At the LDA level, Se on the Te site in hexagonal Sc6CrTe2 (P-62m) (substitution level 1/6) (remark: doubtful: it includes the strain energy of another functional's geometry) shows a substitution energy E_sub of -0.5 eV.

According to PBEsol, cubic CoSe2 (Fd-3m) has a volume of 18 A^3/atom. Experimentally, CoSe2 (Pa-3) has a volume of 16.76 Å³/atom (diffraction).

At the HSE06 level, a (001) slab of tetragonal IrPt8 (I4/mmm) (thickness t = 3.9 Å) shows a work function Φ of 5.7 eV.

At the LDA level, monoclinic Zr6CN5 (C2/m) shows an electronic DOS in a window of about ±0.4 eV centered on the Fermi energy of 0.291 states/eV per atom.

According to SevenNet-l3i5 (machine-learned potential), monoclinic KTcO3 (P2_1/m) has a volume of 21 A^3/atom.

At the r2SCAN+SOC level, a (010) slab of monoclinic ZrMo3C2N2 (C2/m) (thickness t = 5.9 Å) (remark: doubtful: it includes the strain energy of another functional's geometry) shows a surface energy σ of 2.4 J/m2.

At the r2SCAN level, Sc on the In site in rock-salt InTe (substitution level 1/16) shows a substitution energy E_sub of -2.1 eV.

At the SCAN+rVV10 level, Zr on the Hf site in tetragonal HfAsP (P4/nmm) (substitution level 1/8) (remark: doubtful: it includes the strain energy of another functional's geometry) shows a substitution energy E_sub of -0.4 eV.

According to PBEsol, alpha-V2O5 (Pmmn) has a formation energy per atom of -2.3 eV atom⁻¹. When it is measured, the formation enthalpy is -1550 kJ/mol, or -2.295 eV/atom (298 K, Kubaschewski thermochemical tables).

According to r2SCAN+rVV10+SOC, a (100) slab of tetragonal TaRuAu (I4mm) (thickness t = 13.2 Å) has a surface energy σ of 3.1 J/m2.

At the r2SCAN level, BZrN2Cl (I-4m2) shows an average electron effective mass of 1.29 m₀.

According to PBEsol, TaV5 (P2/m) has a unit cell dimension a of 4.302 Å, a cell parameter along the b axis of 3.014 Å, a c-axis lattice parameter of 6.729 Å, a volumetric mass density of 8.741 g/cm^3, an avg. NN distance rNN of 2.531 Å and a Ta–neighbour distance averaged over the 14 closest atoms of 2.825 Å.